Computed values

Calculations on CaRuO4 [I41/amd] (-3% biaxial strain in the (001) plane, other dimensions held) with DFT-PBEsol yield a magnetic moment per atom of 0.00 μB/atom.

With WC, we obtain for Fe2NiSi [P4/mmm] a magnetic moment per atom of 1.05 μB/atom. When Fe2NiSi (inverse Heusler, Hg2CuTi type, F-43m) is measured, the saturation moment per atom is 1.025 μB (SQUID magnetometry).

With rev-vdW-DF2, we obtain for MgCoO2 [P4/mmm] (remark: not the ground state) a magnetic moment per atom of 0.54 μB/atom.

Calculations on SnMn2F6 [P-31m] with PBEsol+SOC yield a magnetic moment per atom of 1.11 μB/atom.

With SCAN, we obtain for ReFe2Al [F-43m] (remark: doubtful) a magnetic moment per atom of 0.96 μB/atom.

Calculations on HfMnCoPt [Pmmm] (on the lattice of VMnCoPt) with PBEsol+SOC yield a magnetic moment per atom of 0.45 μB/atom.

With DFT-r2SCAN, we obtain for Na3CrBr6 [P-31c] (on the lattice of Na3CrCl6) a magnetic moment per atom of 0.30 μB/atom.

Calculations on HfZrVTe6 [R3] with HSE06+D3(BJ) yield a magnetic moment per atom of 0.17 μB/atom.

Calculations on Ta2MnS2Se4 [P3m1] (spins alternating (10-10) planes) with rev-vdW-DF2 yield a magnetic moment per atom of 0.00 μB/atom.

Calculations on FePt3 [P4/mmm] with PBEsol+SOC (remark: not the ground state) yield a magnetic moment per atom of 0.85 μB/atom. Measurements on FePt3 (disordered fcc, Fm-3m) find a saturation moment per atom of 1 μB (disordered by cold working, low temperature).

With DFT-HSE06, we obtain for CsGdSeS [P2/m] a magnetic moment per atom of 1.75 μB/atom.

Calculations on CsGdO2 [P63/mmc] with TM yield a magnetic moment per atom of 1.75 μB/atom.

With r²SCAN+SOC, we obtain for Fe2VCSn [P4/mmm] (remark: not the ground state) a magnetic moment per atom of 0.94 μB/atom.

Calculations on ordered CoIr2Ga0.5Al0.5 [P4/mmm] with DFT-PBEsol yield a magnetic moment per atom of 0.69 μB/atom.

With PBEsol+SOC, we obtain for Nd2NiO4 [I4/mmm] a magnetic moment per atom of 0.74 μB/atom.

With DFT-r2SCAN, we obtain for hexagonal Ni3In (at 4 GPa) a magnetic moment per atom of 0.21 μB/atom.